[LAK] monoclinic PtSe8Sn3 (C2/m, no. 12), atomically thin sheet, 2L: IP = 6.1 eV
[DFT (PBEsol)] K4IrO4 (I4/m), (100) surface, 7.8 Å film: IP = 1.7 eV
[PBE+D3] rhombohedral NaLuS2 (sodium lutetium sulfide) (R-3m, no. 166), (11-20) surface plane, 3.8 Å thin film: IP = 5.6 eV
[DFT (PBE)] orthorhombic GeO4Sn (Pmn2_1, no. 31), (1 0 0) surface plane, 6.1 Å thin film: IP = 7.4 eV
[DFT-LDA] monoclinic Ge5STe4 (Cm, no. 8), (0 1 0) surface plane, 8.3 Å thin film: IP = 5.1 eV
[DFT-LDA] trigonal SnO2 (tin dioxide) (P3_121, no. 152), (0001) surface plane, 8.3 Å thin film: IP = 7.7 eV; vs measured: SnO2 (P42/mnm): ionisation energy 7.9 eV (valence band maximum relative to vacuum)
[DFT-LDA] alpha-bismuth oxide, (0 1 0) surface plane, 8.1 Å thin film: IP = 5.1 eV
[r2SCAN meta-GGA] w-BN (P63mc), (10-10) surface, 6.6 Å film: IP = 5.9 eV
[HSE06 hybrid DFT] rhombohedral As2BeSn (R3m, no. 160), (11-20) surface plane, 4.0 Å thin film: IP = 5.6 eV
[RPBE] β-silicon nitride, (0001) surface plane, 7.3 Å thin film: IP = 5.5 eV
[rev-vdW-DF2] hexagonal SiC (silicon carbide) (P-6m2, no. 187), atomically thin sheet, 1-layer slab: IP = 5.2 eV; vs measured: SiC (phase not stated): ionisation energy 6.5 eV (approximate value)
[PBE+D3(BJ)] trigonal BiTeI (bismuth telluroiodide) (P3m1, no. 156), atomically thin sheet, 1-layer slab (remark: doubtful): IP = 5.9 eV
[DFT-LDA] cubic BAs (F-43m), (110) surface, 15.3 Å film: IP = 5.3 eV
[DFT (PBE)] Ti5Te4 (I4/m), (001) surface, 3.7 Å film: IP = 4.0 eV
[r2SCAN meta-GGA] rhombohedral GaIn4P5 (R3m, no. 160), (11-20) surface plane, 8.2 Å thin film: IP = 5.5 eV
[DFT (PBE)] orthorhombic Ta2O5 (tantalum pentoxide) (Pmmn, no. 59), (0 1 0) surface plane, 13.1 Å thin film: IP = 5.6 eV
[DFT (PBEsol)] orthorhombic InN2Sc (Pmmn, no. 59), (0 1 0) surface plane, 9.1 Å thin film: IP = 4.2 eV
[HSE06 hybrid DFT] Cs2NaScF6 (Fm-3m), (110) surface, 12.1 Å film: IP = 9.2 eV
[r2SCAN meta-GGA] orthorhombic Si2Sn (Imm2, no. 44), (0 1 0) surface plane, 18.4 Å thick hydrogen-passivated film: IP = 4.6 eV
[PBE+D3(BJ)] GaIn5Se6, atomically thin sheet (remark: doubtful): IP = 5.7 eV
[DFT (PBE)] phenacite-type germanium nitride, (0001) surface plane, 4.6 Å thin film: IP = 6.1 eV
[DFT (PBE)] MoTe4W, atomically thin sheet: IP = 4.7 eV
[r2SCAN meta-GGA] tetragonal TeO2 (tellurium dioxide) (P4_32_12, no. 96), (0 0 1) surface plane, 9.3 Å thin film: IP = 5.4 eV
[DFT (PBEsol)] orthorhombic Ba5P4 (Pnma, no. 62), (1 0 0) surface plane, 8.3 Å thin film: IP = 2.1 eV
[r2SCAN meta-GGA] ferroelectric LiTaO3 (R3c), (11-20) surface, 10.4 Å film: IP = 7.0 eV
[DFT (PBEsol)] orthorhombic PbHfO3 (lead hafnate) (Pnma, no. 62), (0 0 1) surface plane, 5.8 Å thin film: IP = 5.5 eV
[HSE06@PBE] γ-AlHO2 (Cmc2_1, no. 36), atomically thin sheet, 1-layer slab: IP = 7.0 eV
[r2SCAN meta-GGA] AgCoO2 (R-3m), (11-20) surface, 5.7 Å film: IP = 4.8 eV
[HSE06@PBE] hexagonal diamond silicon, (0001) surface plane, 9.5 Å thick hydrogen-passivated film: IP = 5.0 eV
[DFT (PBEsol)] orthorhombic GeSi (Imm2, no. 44), (0 1 0) surface plane, 12.9 Å thick hydrogen-passivated film: IP = 4.3 eV
[r2SCAN meta-GGA] Lu2S3 (R-3c), (0001) surface, 12.0 Å film: IP = 7.5 eV
[r²SCAN+D3(BJ)] GaSe (P-6m2), sheet, 2 layers: IP = 5.7 eV; vs measured: GaSe (P-6m2): ionisation energy 5.4 eV (ultraviolet photoemission in ultrahigh vacuum)